First-principles data

ordered Ge0.5Si0.5C (space group Ama2, no. 40) / PBEsol / energy of formation 0.81 eV per atom
LaZnAl2Si (space group I4mm), neutral Si-on-Zn antisite, 25-atom cell / M06-SX / density of states within about 0.4 eV of the Fermi level 0.287 states/eV per atom
Sc2H2ClBr3 (space group P3m1), neutral Sc vacancy (site 1 of 2), 32-atom cell / r2SCAN / net spin moment of the cell 1 μB / largest spin moment on one atom 0.380 μB
Ra2AuO3, (001) thin film, about 13 Å thick, orientation given in the ordered crystal's axes, with strontium in place of the outermost radium / HSE06 / work function 2.19 eV
GaSe (space group P-6m2, no. 187) / MN15 / computed widest gap near the Fermi level 2.606 eV / computed gap between filled and empty levels 2.606 eV [experiment: band gap = 2.0 eV (300 K)]
CsK4CuO2Se (space group P4/mmm) / r2SCAN / lattice constant a 5.303 Å / lattice constant c 9.312 Å
Cu2In (space group Fd-3m, no. 227), Mg replacing In (Mg_In), substituted fraction x = 1/8 / r2SCAN+SOC (remark: doubtful) / substitution energy -0.43 eV
ZrSnS3Se (space group Pmn21, no. 31), nanosheet, 2 ML / rMS-RPBEl (remark: doubtful) / ionization potential 6.29 eV